C3H9Cl3MnN2O2 (Pca21): calculated and measured properties

Volume. Calculations give 11.87 Å³/atom with r2SCAN+U+rVV10. In the lab it is 12.39 Å³/atom (293 K, diffraction).